CsScMnBr6 in P312 was studied in hybrid DFT (HSE06), where its calculated largest gap near E_F equals 4.073 eV, its calculated HOMO-LUMO gap equals 4.073 eV and its highest spin magnetic moment among all atomic sites equals 4.670 Bohr magnetons.
Within DFT (r2SCAN), Ga substituting for Al in NaAlI4 in I-4 (1 in 8) is found to have a calculated largest gap near E_F of 3.544 eV and a calculated HOMO-LUMO gap of 3.544 eV.
Within B3LYP, an arsenic-on-phosphorus substitution (AsP) in ordered Ga0.25Al0.75P0.75Sb0.25 in R3m (16.7% As substitution) is found to have a calculated largest gap near E_F of 1.800 eV and a calculated HOMO-LUMO gap of 1.800 eV.
S substituting for O in antiperovskite Sr3SnO in Pm-3m (1 in 7) was studied in hybrid DFT (HSE06), where its calculated largest gap near E_F equals 0.210 eV and its calculated HOMO-LUMO gap equals 0.210 eV.
Within hybrid DFT (HSE06), La4Y2O9 in P1 is found to have a calculated largest gap near E_F of 5.354 eV and a calculated HOMO-LUMO gap of 5.354 eV.
CsAgS3 in C2/c was studied in r²SCANh, where its calculated largest gap near E_F equals 2.226 eV and its calculated HOMO-LUMO gap equals 2.226 eV.
The neutral selenium vacancy (VSe) (site 1 of 2) in MgCd5Se2Te4 in P3m1 (36-atom host supercell) was studied in DSH, where its calculated largest gap near E_F equals 1.783 eV and its calculated HOMO-LUMO gap equals 1.783 eV.
As measured, undoped ZnO (phase not stated) has a band gap of 3.4 eV (bulk, experimental value). Within r²SCAN+rVV10, a cadmium-on-zinc substitution (CdZn) in rock-salt zinc oxide (on 1 of 16 sublattice sites) is found to have a calculated largest gap near E_F of 1.197 eV and a calculated HOMO-LUMO gap of 1.197 eV.
The neutral selenium vacancy (VSe) (site 1 of 7) in ordered ZnS0.125Se0.875 in P3m1 (48-atom host supercell) was studied in DFT (r2SCAN), where its calculated largest gap near E_F equals 1.844 eV and its calculated HOMO-LUMO gap equals 1.844 eV.
As measured, undoped Si3N4 (amorphous) has a band gap of 5.0 eV (stoichiometric). Within DFT (PBEsol), Se substituting for Si in beta-Si3N4 in P63/m (1 in 12) is found to have a calculated largest gap near E_F of 1.443 eV and a calculated HOMO-LUMO gap of 1.443 eV.
ordered TiPtGe0.5Si0.5 in Pm was studied in hybrid DFT (HSE06), where its calculated largest gap near E_F equals 1.661 eV and its calculated HOMO-LUMO gap equals 1.661 eV.
As measured, Ba2BiTaO6 (R-3) has a band gap of 3.2 eV (film, 40 nm, optical absorption). Within hybrid DFT (HSE06), Lu substituting for Ta in Ba2BiTaO6 in R-3 (1 in 4) is found to have a calculated largest gap near E_F of 2.673 eV and a calculated HOMO-LUMO gap of 0.000 eV.
Neutral interstitial lithium (Li_i) in CsICl6 in R-3m (32-atom host supercell) was studied in DFT (r2SCAN) (remark: doubtful: the cell's symmetry or starting geometry may have kept it from a lower structure), where its calculated largest gap near E_F equals 1.678 eV and its calculated HOMO-LUMO gap equals 0.000 eV.
As measured, undoped CdGa2O4 (Fd-3m) has a band gap of 3.5 eV (powder, diffuse reflectance). Within DFT (r2SCAN), the neutral cadmium vacancy (VCd) in cadmium gallate in P-42m (28-atom host supercell) is found to have a calculated largest gap near E_F of 1.253 eV and a calculated HOMO-LUMO gap of 0.937 eV.
In the lab, undoped Li0.5Ag0.5GaSe2 (alloy, I-42d) shows a band gap of 2.2 eV. Within HISS, a tellurium-on-selenium substitution (TeSe) in LiAgGa2Se4 in I-4 (on 1 of 20 sublattice sites) is found to have a calculated largest gap near E_F of 2.733 eV and a calculated HOMO-LUMO gap of 2.733 eV.
When La2O3 (P-3m1) is measured, the band gap is 5.5 eV. hexagonal lanthanum oxide in P-3m1 was studied in LC-ωPBE, where its calculated largest gap near E_F equals 10.67 eV and its calculated HOMO-LUMO gap equals 10.67 eV.
Within DFT (PBEsol), SrYCuSe3 in P21/m is found to have a calculated largest gap near E_F of 0.562 eV and a calculated HOMO-LUMO gap of 0.562 eV.
A neutral germanium interstitial (Ge_i) in ordered Ge0.125Si0.875 in P1 (32-atom host supercell) was studied in DFT (r2SCAN), where its calculated largest gap near E_F equals 0.689 eV and its calculated HOMO-LUMO gap equals 0.000 eV.
Measurements on undoped SrTiO3 (perovskite, I4/mcm) find a band gap of 3.22 eV (single crystal, 8 K, photoluminescence). Within TPSSh, a lutetium-on-titanium substitution (LuTi) in tetragonal strontium titanate in I4/mcm (on 1 of 8 sublattice sites) is found to have a calculated largest gap near E_F of 2.657 eV, a calculated HOMO-LUMO gap of 0.000 eV and a highest spin magnetic moment among all atomic sites of 0.077 Bohr magnetons.
rhodium trifluoride in Fd-3m was studied in PBE0-1/3, where its calculated largest gap near E_F equals 5.087 eV and its calculated HOMO-LUMO gap equals 5.087 eV.
Within HISS, a neutral Cd vacancy (next to 2 S and 2 Te) in Cd4S3Te in P-4m2 (32-atom cell) (remark: doubtful: the moment doesn't fit the electron count, so bands are partly filled on this k-mesh) is found to have a calculated largest gap near E_F of 1.509 eV, a calculated HOMO-LUMO gap of 0.000 eV, a total spin moment per cell of 1 Bohr magnetons and a highest spin magnetic moment among all atomic sites of 0.270 Bohr magnetons.
Cd5HgS3Se3 in P3m1 was studied in OFR2, where its calculated largest gap near E_F equals 0.288 eV and its calculated HOMO-LUMO gap equals 0.288 eV.
Li substituting for Hg in Ag2HgSnTe4 in I-42m (1 in 4) was studied in hybrid DFT (HSE06), where its calculated largest gap near E_F equals 0.408 eV and its calculated HOMO-LUMO gap equals 0.000 eV.
The neutral tellurium vacancy (VTe) (site 4 of 7) in CdZn6Te7 in R3m (42-atom host supercell) was studied in hybrid DFT (HSE06), where its calculated largest gap near E_F equals 1.874 eV and its calculated HOMO-LUMO gap equals 1.874 eV.